| Compound | Space group | Functional | Remark | Result | expt. |
|---|---|---|---|---|---|
| Cu2MnFeS4 | P1, triclinic | r2SCAN | the magnetic order is undecided | largest atomic moment 3.97 μB; magnetisation 0.05 T; size of the spin polarisation at Fermi level 17 %; lead of parallel spins over the best other order -117 meV per magnetic atom | - |
| TbAcFe2O6 | Pmc21, orthorhombic | r²SCAN+U | 4f moments left out | largest atomic moment 3.89 μB; magnetisation 0.00 T; lead of parallel spins over the best other order -229 meV per magnetic atom | - |
| Sr2GaAsO6 | Fm-3m, cubic | r2SCAN | - | volume 11 Å³ per atom | - |
| Y2CuO4 | I4/mmm | r2SCAN | - | mass that the first step gives off as O2 5.2 % | - |
| CoRuO4 | I41md, tetragonal | r²SCAN+U | - | net magnetic moment 0.0 μB per atom | - |
| BeV2F6 | P21, monoclinic | r²SCAN+U | - | largest atomic moment 2.25 μB; magnetisation 0.00 T; lead of parallel spins over the best other order -9.5 meV per magnetic atom | - |
| KAlSi | P4/nmm, tetragonal | r2SCAN | - | volume 25 Å³ per atom | - |
| BaPt(CN)4 | C2/m, monoclinic | r²SCAN+rVV10 | - | formation energy -0.2 eV per atom | - |
| KIrTlH7 | Cm, monoclinic | r2SCAN | - | density 5.07 g/cm³; energy above competing phases -14 meV/atom; cohesive energy 2.84 eV/atom | - |
| Co4NiPd | Amm2, orthorhombic | r2SCAN | - | volume 11 Å³ per atom | - |
| Cr2VS3 | P63/mcm | r²SCAN+rVV10 | - | spin polarisation of a current along its best direction 0.0 %; largest altermagnetic splitting 0.26 eV; mean altermagnetic splitting 0.037 eV; lead of the best altermagnetic order over the best other 22.7 meV per magnetic atom | - |
| RbCuSb2Te4 | Cmcm, orthorhombic | r²SCAN+rVV10 | - | energy above competing phases 36 meV/atom | - |
| Ba5NiSn2 | Fmmm, orthorhombic | r2SCAN | - | formation energy -0.5 eV per atom | - |
| BaLuScO4 | C2/m | PBEsol | - | formation energy -3.4 eV per atom | - |
| Be2PCl | Pna21, orthorhombic | r²SCAN+rVV10 | - | net magnetic moment 0.0 μB per atom | - |
| Cs3Bi2Br9 | P-3m1 | HSE06 | - | calculated band gap 3.2 eV | optical gap 2.58 eV (layered vacancy-ordered triple perovskite, powder, 300 K, diffuse reflectance) |
| Sc2CF2 | P63mc, hexagonal | HSE06 | - | calculated band gap 1.8 eV | - |
| ZrCu | Cmcm | r2SCAN | - | net magnetic moment 0.0 μB per atom | - |
| LiN3 | R-3m | HSE06, on r²SCAN's cells | - | HSE06 gap's slope with pressure -62.7 meV per GPa; slope of the HSE06 band gap with the logarithm of the volume 2.35 eV | - |
| Fe4V3O12 | P1, triclinic | r²SCAN+U | - | net magnetic moment 0.9 μB per atom | - |
| Rh2VGe | I4/mmm | r2SCAN | - | calculated band gap 0.0 eV | - |
| TaSe2 | Pnnm, orthorhombic | PBE | - | volume 23 Å³ per atom | TaSe2 (P63/mmc): volume 21.58 Å³/atom (diffraction) |
| Na3AgO2 | Ibam, orthorhombic | r2SCAN | - | volume 14 Å³ per atom | volume 14.74 Å³/atom (diffraction) |
| K3HgCl3 | Pm-3m | HSE06 | - | calculated band gap 3.7 eV | - |